Formula; Space group; System; Method; V/N [A^3/atom]; lab value
MgIn2HfO6; P-6m2; -; MACE-MPA-0 (machine-learned potential); 13.1; -
SiGe; P-3m1; -; PBE; 22.1; -
27R-SiC; -; ε_biax = +1.2% in the (0001) plane; MACE-MPA-0 (machine-learned potential); 10.8; unstrained SiC (27-layer polytype, R3m): volume 10.34 Å³/atom (diffraction)
B2 LiMg; Pm-3m; at 3 GPa; PBE; 18.4; -
Pb8S7Se; P2/m; -0.75% biaxial strain in the (001) plane; PBEsol; 25.9; -
orthorhombic Ga3AlP4; Amm2; at p = 1.5 GPa; rSCAN; 20.2; -
W3Mo5N8; P-3m1; -3% uniaxial strain along [1-100]; PET-OMat-S (machine-learned potential); 10.0; -
monoclinic HfZrO4; P2_1/c; ε_biax = -1.5% in the (001) plane; PBEsol; 12.4; -
monoclinic W2S3Se; Cm; -; GFN1-xTB (tight binding); 17.3; -
WMo3S5Se3; Pm; +3% uniaxial strain along [010]; PET-OMat-S+D3(BJ) (machine-learned potential); 18.7; -
LaAgO2; R-3m; +2% uniaxial strain along [0001]; r2SCAN; 19.5; -
hexagonal MgTe2; P6_3/mmc; -; rSCAN; 33.0; MgTe2 (Pa-3): volume 28.89 Å³/atom (diffraction)
β-K2CO3; -; [010] axis strained uniaxially by +1.5%; SevenNet-0 (machine-learned potential); 16.5; unstrained K2CO3 (P21/c): volume 15.66 Å³/atom (diffraction)
monoclinic Ge2InSbTe5; Cm; -; r2SCAN; 31.9; -
tetragonal Ta2O5; I4/mmm; at p = 6 GPa; PET-OMAD-S (machine-learned potential); 18.1; Ta2O5 (Pmmm) at ambient pressure: volume 12.73 Å³/atom (diffraction)
orthorhombic ZrTiO4; Cmmm; ε_biax = -2% in the (001) plane; rigid-ion Morse (force field); 11.3; -
tetragonal Pb2NbSnO6; P4/mmm; -; LDA; 13.4; -
rhombohedral NbSTe; R3m; -; PBE+D3(BJ); 21.6; -
Co3Ni2Cu3Al8; Pmm2; at 5 GPa; PBEsol; 11.6; -
orthorhombic Ru3Pt; Pmm2; [010] axis strained uniaxially by -0.8%; r2SCAN; 13.9; -
rocksalt SrTe; -; [001] axis strained uniaxially by +1.2%; SevenNet-0 (machine-learned potential); 38.4; -
fcc La; Fm-3m; -; r2SCAN+rVV10; 35.8; volume 37.30 Å³/atom (diffraction)
orthorhombic In7P5As2; Imm2; Imm2-ordered, unlike-pair fraction 29%; PBEsol; 26.2; -
B2 ScAl; Pm-3m; -; PBEsol; 18.7; -